[r²SCAN+D3(BJ)] C18H14O2Se2 (P-1, no. 2), pressure: 1 GPa: frequency of the lowest Γ-point optical mode (negative values denote imaginary frequencies) = 49.78 cm⁻¹
[HLE17] BaS (Pm-3m), at 6 GPa: calculated bandgap energy = 2.17 eV; vs measured: BaS (Fm-3m) at ambient pressure: band gap 4.0 eV
[MGGAC] roquesite (copper indium sulfide), under uniaxial strain of +3% in the [100] direction: calculated bandgap energy = 0.62 eV; vs measured: unstrained CuInS2 (I-42d): band gap 1.39 eV (powder, diffuse reflectance)
[HSE06] SnLi2MgS4 (I-42m, no. 121): average electron effective mass = 0.34 m₀
[mBEEF] B1 magnesium telluride, ε = +1% along [001], all other strain components zero: calculated E_g^dir = 2.716 eV; vs measured: unstrained MgTe (F-43m): band gap 3.5 eV (quoted in the Experimental column of Table 1)
[PBEsol+DMFT] CoMnC2 (Amm2, no. 38), pressure: 6 GPa: maximum dynamically screened moment of a d shell in the paramagnetic state = 0.142 μ_B, maximum equal-time d-shell moment = 1.852 μ_B, mass enhancement m*/m = 1.250
[HLE17] cadmium diarsenide (I4122, no. 98), under biaxial strain of +0.8% in the (100) plane (remark: doubtful): m_h* (harmonic average over directions) = 0.288 m₀; vs measured: unstrained CdAs2 (tetragonal, I4122): hole mass 0.094 m_e (single crystal, longitudinal, cyclotron resonance)
[HSE06+D3] carbon dioxide (P42/mnm, no. 136), pressure: 2 GPa (remark: doubtful: two programs disagree under rVV10): change in cell volume = -14.89 %
[PBEsol+DMFT] GaNi2Mg (Fm-3m, no. 225): maximum dynamically screened moment of a d shell in the paramagnetic state = 0.076 μ_B, maximum equal-time d-shell moment = 0.926 μ_B, mass enhancement m*/m = 1.292
[rev-vdW-DF2] WNbTaS6 (Cm, no. 8): volume per atom = 19.2 Å³/atom
[WC] Cu2BeGeS4 (I-4, no. 82), -1.5% biaxial strain in (001), no Poisson relaxation: calculated bandgap energy = 1.21 eV
[r²SCAN] BiSnCu2Au2 (Fmm2, no. 42): lattice constant a = 5.989 Å, b = 6.017 Å, c-axis lattice parameter = 12.78 Å, mass density = 12.24 g cm⁻³, nearest-neighbor distance averaged over all atoms = 2.699 Å
[r²SCAN] GaY2Sc2As5 (R-3m, no. 166): calculated bandgap energy = 0.00 eV
[mBEEF] YBaSe2H (P4/mmm, no. 123): calculated E_g^dir = 2.556 eV
[PBEsol] SnV2 (I4/mmm, no. 139), under biaxial strain of +3% in the (001) plane: volume per atom = 15.9 Å³/atom
[SCAN0] Cu2InAlS2Se2 (P1), at 1.5 GPa: calculated E_g^dir = 2.715 eV
[WC] Ni9Co2Fe (P4/mmm, no. 123), pressure: 4 GPa: net spin moment = 0.97 μB per atom
[PBEsol+D3(BJ)] Bi2Sb2STe5 (P2/m) (remark: doubtful: the gap is so narrow that the bands may be crossed or inverted): calculated E_g^dir = 0.067 eV
[HSE06] IrSbP (P21/c, no. 14), under biaxial strain of -0.8% in the (001) plane: calculated E_g^dir = 1.584 eV, strain energy E_s = 3.132 meV per atom, direction-averaged in-plane stress σ_ip (positive for tension) = -3.375 GPa
[MS-PBEl] PtCoTi6 (I4/mmm, no. 139), under biaxial strain of +1% in the (001) plane (remark: doubtful: the average over energy may be far from the value at the Fermi level itself, and can even change the other way): DOS near E_F (about ±0.2 eV) = 1.227 states/eV per atom
[PBEsol] Na4IrS4 (C2/m) (remark: not the ground state): DOS near E_F (about ±0.2 eV) = 0.589 states/eV per atom, spin polarisation of the electronic states near the Fermi level = -32.54 %, VRH shear modulus G = 9.70 GPa, polycrystalline Young's modulus (Hill) = 25.91 GPa, largest single-site spin moment (m_max) = 1.065 μ_B, Poisson's ratio ν_H in the Hill approximation = 0.335
[r²SCAN] MgSn4PbSe6 (P2/m, no. 10): ⟨d_NN⟩ (Mg site, 6-fold coordination) = 2.844 Å
[r²SCAN] BiMgKI6 (P312, no. 149): volume per atom = 44.4 Å³/atom
[HSEsol] Sn4PdNiRu2Ta4 (I-4, no. 82): calculated E_g^dir = 1.216 eV
[PET-OMat-S (machine-learned potential)] LuRh2Ni (P4/mmm): formation enthalpy = -0.50 eV atom⁻¹
[rMS-RPBEl] infinite-layer CuCaO2, +5.4% shear, axes [001] and [100]: DOS near E_F (about ±0.2 eV) = 0.176 states/eV per atom, ⟨v_F⟩ = 6.796 10⁵ m/s, strain energy E_s = 3.922 meV per atom, τ = 1.997 GPa
[vdW-DF2] La2Y4Li5Cd (I4/mmm) (remark: doubtful: it includes the strain energy of another functional's geometry): formation enthalpy = 0.02 eV atom⁻¹
[GFN1-xTB (tight binding)] MgCu2Cl4 (Aem2, no. 39), pressure: 1.5 GPa: average electron effective mass = 0.68 m₀
[WC] In4Ga2AlP7 (R3m): average electron effective mass = 0.09 m₀
[PBE0-1/3+SOC] Rb2I3BrF2 (Pmm2, no. 25): calculated bandgap energy = 3.38 eV
[r²SCAN] VTi2Si3C6 (P3m1): optical reflectance for 589 nm light = 35.80 %, n at 589 nm = 3.816, k (589 nm) = 0.763, n at 193 nm = 1.788, k (193 nm) = 1.817
[r²SCAN] Al3Zn3Ta2 (Pmmm, no. 47): mass density = 8.790 g cm⁻³, nearest-neighbor distance averaged over all atoms = 2.757 Å, lattice constant a = 3.930 Å, b = 3.962 Å, c-axis lattice parameter = 7.752 Å, ⟨d_NN⟩ (Ta site, 12-fold coordination) = 2.774 Å